First-principles data

Within BEEF-vdW, La3Rh4Si4 in #71 is found to have an atomic volume of 19.9 Å^3/atom.
In experiments on AlSb (F-43m), the shear modulus is 31.9 GPa, the Young's modulus is 83 GPa (polycrystal, 298 K), the Poisson's ratio is 0.26 (polycrystal, 298 K) and the Knoop hardness is 4 GPa. wurtzite aluminium antimonide in #186 was studied in DFT (r2SCAN), where its polycrystalline shear modulus in the Voigt-Reuss-Hill approximation equals 31.74 GPa, its E_Hill equals 80.04 GPa, its energy per atom referenced to the Pa-3 structure equals -126.8 meV per atom, its νH equals 0.261 and its HV (empirical estimate) equals 4.793 GPa.